Calculated properties

DFT-PBE run on CaBi2 (Cmcm), (001) surface, 9.0 Å film finished: N(E) within ~0.2 eV of EF = 0.432 states/eV per atom
DFT-PBEsol run on TiFeSb (No. 216), (110) surface plane, 10.4 Å thick film finished: average nearest-neighbor distance = 2.444 Å, film thickness (nucleus to nucleus) = 8.324 Å, minimum atomic pair distance r_min = 2.255 Å
DFT-PBE run on LuOs2Si2 (No. 139), (100) surface plane, 4.1 Å thick film (remark: doubtful: it includes the strain energy of another functional's geometry) finished: specific surface energy = 2.42 J m-2
DFT (LDA) run on zincblende CdS (No. 216), (110) surface plane, 14.6 Å thick film (remark: doubtful: it includes the strain energy of another functional's geometry) finished: specific surface energy = 0.51 J m-2
DFT (LDA) run on orthorhombic PtSi, (010) surface plane, 3.6 Å thick film (remark: doubtful: it includes the strain energy of another functional's geometry) finished: specific surface energy = 1.62 J m-2
DFT-PBE run on ordered CsAuBr1.5Cl1.5 (No. 42), (110) surface plane, 16.1 Å thick film (remark: doubtful: the k-mesh, or the interpolation on it, may be too coarse) finished: ionization energy = 6.42 eV
DFT-r2SCAN run on ordered Ga0.125Al0.875As0.5Sb0.5 (No. 8) finished: enthalpy of formation = -0.39 eV per atom
r²SCAN+D4 run on AlP, (110) film, about 8 Å thick finished: electron affinity χ = 4.27 eV
HSE06+D3(BJ)-ATM run on CaFCl (P63/mmc) finished: theoretical widest DOS gap near the Fermi level EF = 7.142 eV, theoretical energy gap between occupied and unoccupied states = 7.142 eV
rev-vdW-DF2 run on CrNbSe4 (No. 31), two-dimensional crystal, number of layers: 1 finished: N(E) within ~0.2 eV of EF = 0.430 states/eV per atom, spin polarization ratio near the Fermi energy = 9.14 %, highest spin magnetic moment among all atomic sites = 2.466 Bohr magnetons
MACE-MPA-0 (machine-learned potential) run on Fe2RuCo3Ni6 (Cm) finished: GH = 87.83 GPa, Hill Young's modulus EH = 227.8 GPa, frequency of the highest optical mode at Γ in the computed cell = 241.3 1/cm, ΔE_mix vs. R3m FeCoNi2 and R3m RuCoNi2 = -1.515 meV atom⁻¹, Poisson's ratio (Hill) = 0.297, polycrystalline longitudinal sound velocity = 5.805 km/s
PW91 run on zincblende Si0.5Ge0.5, (110) surface plane, slab thickness 9.8 Å, H-passivated finished: electron affinity χ = 3.49 eV
DFT-PBE run on ordered BaZr0.5Hf0.5O3 (No. 123), Cl substituting for O (next to 1 Hf and 1 Zr), with 8.33% chlorine finished: theoretical widest DOS gap near the Fermi level EF = 3.045 eV, theoretical energy gap between occupied and unoccupied states = 0.000 eV
HSE06@PBE run on 3R-InSe finished: theoretical bandgap = 0.85 eV; vs observed: band gap = 1.35 eV (at an unstated temperature, from exciton peaks in transmission)
DFT (LDA) run on CoAg (No. 187) finished: magnetic moment = 0.80 μB/atom
PW91 run on In2ScGaO6 (R3) finished: electron effective mass = 0.28 mₑ
DFT (LDA) run on BiSbSeTe2 (No. 160), two-dimensional crystal, number of layers: 1 (remark: doubtful) finished: electron affinity χ = 4.67 eV
PW91 run on BiSbTe3, two-dimensional crystal finished: electron affinity χ = 4.31 eV
DFT-PBE run on CsCl-type ScRu, (110) surface plane, 13.6 Å thick film finished: WF = 4.12 eV
DFT-PBEsol run on ordered MnS0.5Se0.5 (No. 166) finished: theoretical widest DOS gap near the Fermi level EF = 0.207 eV, theoretical energy gap between occupied and unoccupied states = 0.207 eV
MACE-MPA-0+D3(BJ) (machine-learned potential) run on Y2TaSbO8 (No. 3) finished: atomic volume = 12.6 Å3/atom
SevenNet-l3i5 (machine-learned potential) run on HfZr4Ti2N7 (Cm) finished: enthalpy of formation = -1.71 eV per atom
DFT-PBE run on thortveitite-type Mg2As2O7, (110) surface plane, 5.2 Å thick film finished: ionization energy = 7.62 eV
r²SCAN+rVV10 run on α-GeSe (Pnma) finished: a-axis lattice constant = 11.00 Å, lattice parameter b = 3.801 Å, lattice parameter c = 4.549 Å; vs observed: a = 10.82, b = 3.85, c = 4.4 Å (diffraction, on the paper's own axes)
HSE06@PBE run on ordered In0.5Al0.5Sb (No. 160), (11-20) surface plane, 6.8 Å thick film finished: theoretical lowest direct bandgap = 0.881 eV
PBE+D3(BJ) run on ordered W0.5Mo0.5O2 (No. 187), Nb substituting for W, 1 out of 4 finished: a-axis lattice constant = 2.843 Å, lattice parameter c = 9.910 Å, average bond length at the dopant site (6 nearest neighbors) = 2.073 Å, volume change per atom = 0.537 %
DFT-PBE run on TiSi (No. 65) finished: N(E) within ~0.2 eV of EF = 0.589 states/eV per atom, average vF = 4.351 10⁵ m/s
DFT-HSE06 run on w-BN (P63mc), (10-10) surface, 8.8 Å film finished: electron affinity χ = 2.03 eV; vs observed: BN (cubic, F-43m): electron affinity = -0.3 eV
vdW-DF-C09 run on hcp Ir (No. 194), (0001) surface plane, 15.6 Å thick film finished: WF = 5.32 eV; vs observed: Ir (fcc, Fm-3m): work function = 5.27 eV
DFT-PBE run on Ru2CoNi3Al6 (No. 65), (010) surface plane, 12.5 Å thick film finished: average nearest-neighbor distance = 2.477 Å, film thickness (nucleus to nucleus) = 10.52 Å, minimum atomic pair distance r_min = 2.402 Å
SevenNet-l3i5 (machine-learned potential) run on Na3PN2O6 (No. 44), (010) surface plane, 5.2 Å thick film finished: specific surface energy = 0.26 J m-2
DFT-PBEsol run on MnP-type NiGe, (001) surface plane, 8.6 Å thick film finished: average nearest-neighbor distance = 2.334 Å, film thickness (nucleus to nucleus) = 7.480 Å, minimum atomic pair distance r_min = 2.323 Å